## ordered LiCl$_{0.8}$Br$_{0.2}$ (Immm, #71), neutral Cl self-interstitial (Cl$_{i}$), 30-atom host supercell
HSE06@PBE results
computed largest energy gap near the Fermi level: 4.296 eV
computed energy separation between the highest filled and lowest empty states: 1.655 eV
total magnetic moment per cell: 1 μ_B
maximum local spin moment: 0.214 μ_B

## HCdOCl (P6$_3$mc, #186), F substitutional on O (FO), on 1 of 8 sublattice sites
DFT-LDA results
computed largest energy gap near the Fermi level: 1.936 eV
computed energy separation between the highest filled and lowest empty states: 0.000 eV

## β-Si$_3$N$_4$, S substitutional on N (SN) (site 1 of 2), on 1 of 16 sublattice sites
AM05 results
computed largest energy gap near the Fermi level: 3.141 eV
computed energy separation between the highest filled and lowest empty states: 0.000 eV
observed: undoped Si3N4 (amorphous): band gap 5.0 eV (298 K)

## AlIn$_2$ScO$_6$ (R3, #146)
GGA-PBE results
computed largest energy gap near the Fermi level: 2.907 eV
computed energy separation between the highest filled and lowest empty states: 2.907 eV

## ordered AlSe$_{0.625}$S$_{0.375}$ (P3m1, #156)
PBE+D3(BJ) results
computed largest energy gap near the Fermi level: 1.251 eV
computed energy separation between the highest filled and lowest empty states: 1.251 eV

## Zn4Te2SeS (P-42m), neutral S-on-Se antisite, 32-atom cell
HSE06@PBE results
computed largest energy gap near the Fermi level: 1.829 eV
computed energy separation between the highest filled and lowest empty states: 1.829 eV

## GeSi$_5$ (Cmc2$_1$, #36), P substitutional on Ge (PGe), 16.7% P doping
GGA-PBE results
remark: doubtful
computed largest energy gap near the Fermi level: 0.208 eV

## ordered Ga$_{0.5}$Al$_{1.5}$O$_3$ (R3, #146)
GGA-PBEsol results
computed largest energy gap near the Fermi level: 5.079 eV
computed energy separation between the highest filled and lowest empty states: 5.079 eV
observed: Ga0.5Al1.5O3 (alloy, R-3c): band gap 7.88 eV (film, XPS energy-loss onset)

## HfZr3O8 (Pmm2), Nb substituting for Zr (site 2 of 2), 1 in 6
HSEsol results
computed largest energy gap near the Fermi level: 3.365 eV
computed energy separation between the highest filled and lowest empty states: 1.534 eV
total magnetic moment per cell: 1 μ_B
maximum local spin moment: 0.770 μ_B

## ordered Bi$_2$Te$_{1.5}$Se$_{1.5}$, sheet
HSE results
computed largest energy gap near the Fermi level: 1.350 eV
computed energy separation between the highest filled and lowest empty states: 1.350 eV

## AlGaO$_3$ (Cm, #8), neutral missing Ga atom (VGa) (6-fold site), 30-atom host supercell
GGA-PBEsol results
computed largest energy gap near the Fermi level: 3.226 eV
computed energy separation between the highest filled and lowest empty states: 0.000 eV
observed: AlGaO3 (alloy, R-3c): band gap 6.45 eV (film, XPS energy-loss onset)

## In2GaAlO6 (R3, no. 146), neutral vacant Ga site, 40-site supercell
GGA-PBEsol results
computed largest energy gap near the Fermi level: 1.802 eV
computed energy separation between the highest filled and lowest empty states: 0.000 eV

## Li2TaNbO6 (R3), Hg substituting for Li (site 2 of 2), 1 in 8
HSE results
computed largest energy gap near the Fermi level: 3.820 eV
computed energy separation between the highest filled and lowest empty states: 0.287 eV
total magnetic moment per cell: 1 μ_B
maximum local spin moment: 0.120 μ_B

## GaAl$_3$Be$_2$O$_8$ (Pm, #6)
optB88-vdW results
computed largest energy gap near the Fermi level: 3.771 eV
computed energy separation between the highest filled and lowest empty states: 3.771 eV

## VTi$_2$HfO$_8$ (P2/m, #10), neutral O self-interstitial (O$_{i}$), 24-atom host supercell
WC results
computed largest energy gap near the Fermi level: 0.972 eV
computed energy separation between the highest filled and lowest empty states: 0.000 eV

## YSc2InN4 (I4/mmm)
GGA-PBE results
computed largest energy gap near the Fermi level: 0.696 eV
computed energy separation between the highest filled and lowest empty states: 0.696 eV

## ordered Sc$_{0.5}$In$_{0.5}$N (P4/mmm, #123), Cd substitutional on In (CdIn), on 1 of 8 sublattice sites
GGA-PBEsol results
computed largest energy gap near the Fermi level: 0.301 eV
computed energy separation between the highest filled and lowest empty states: 0.000 eV

## scheelite-type KO$_4$I
mBJ results
remark: doubtful
computed largest energy gap near the Fermi level: 5.002 eV

## Cd3SeTe2 (P3m1)
GGA-PBEsol results
computed largest energy gap near the Fermi level: 0.264 eV
computed energy separation between the highest filled and lowest empty states: 0.264 eV

## cubic perovskite NiKF$_3$ (Pm$\bar{3}$m, #221)
vdW-DF-cx results
remark: not the ground state
computed largest energy gap near the Fermi level: 1.554 eV
computed energy separation between the highest filled and lowest empty states: 0.411 eV
observed: band gap 6.2 eV (cubic perovskite, approximate value)

## AgNO$_2$ (Imm2, #44)
HSE06@PBE results
computed largest energy gap near the Fermi level: 2.701 eV
computed energy separation between the highest filled and lowest empty states: 2.701 eV

## ordered Mg$_{0.75}$Zn$_{0.25}$F$_2$ (Pmmm, #47)
r²SCAN results
computed largest energy gap near the Fermi level: 6.075 eV
computed energy separation between the highest filled and lowest empty states: 6.075 eV

## Ga$_4$In$_2$P$_3$As$_3$ (P1, #1)
DFT-LDA results
computed largest energy gap near the Fermi level: 0.433 eV
computed energy separation between the highest filled and lowest empty states: 0.433 eV

## TiMg$_2$SiO$_6$ (R3, #146), neutral Mg antisite on the Ti site (MgTi), 40-atom host supercell
PBE0 results
computed largest energy gap near the Fermi level: 4.218 eV
computed energy separation between the highest filled and lowest empty states: 0.000 eV
total magnetic moment per cell: 2 μ_B
maximum local spin moment: 0.339 μ_B

## α-MgCl2 (R-3m), neutral O interstitial, under +2% of biaxial strain in the (0001) plane, 36-atom cell
PBE+D3 results
computed largest energy gap near the Fermi level: 3.695 eV
computed energy separation between the highest filled and lowest empty states: 3.695 eV
observed: undoped MgCl2 (R-3m): band gap 9.2 eV

## In2GaP3 (P3m1)
r2SCAN+rVV10 results
computed largest energy gap near the Fermi level: 0.924 eV
computed energy separation between the highest filled and lowest empty states: 0.924 eV

## calcite-type GaBO$_3$, neutral H interstitial defect (H$_{i}$), 40-atom host supercell
GGA-PBE results
computed largest energy gap near the Fermi level: 4.098 eV
computed energy separation between the highest filled and lowest empty states: 0.000 eV

## Al$_2$GaN$_3$ (P3m1, #156)
B3LYP results
computed largest energy gap near the Fermi level: 4.759 eV
computed energy separation between the highest filled and lowest empty states: 4.759 eV
observed: Al2GaN3 (alloy, P63mc): band gap 4.87 eV (film, optical transmittance and reflectance)

## brownmillerite Sr2In2O5 (Ima2)
HSE06@PBE results
computed largest energy gap near the Fermi level: 2.346 eV
computed energy separation between the highest filled and lowest empty states: 2.346 eV

## Al$_3$GaSb$_3$Bi (Pmm2, #25)
HSEsol results
computed largest energy gap near the Fermi level: 1.204 eV
computed energy separation between the highest filled and lowest empty states: 1.204 eV

## GaIn$_5$Se$_6$, sheet
r²SCAN results
computed largest energy gap near the Fermi level: 1.893 eV
computed energy separation between the highest filled and lowest empty states: 1.893 eV

## K2PdBr4 (P4/mmm), Se substituting for Br, 1 in 16
HSEsol results
remark: doubtful
computed largest energy gap near the Fermi level: 1.257 eV
observed: undoped K2PdBr4 (P4/mmm): optical gap 1.82 eV (single crystal, 8 K, optical absorption)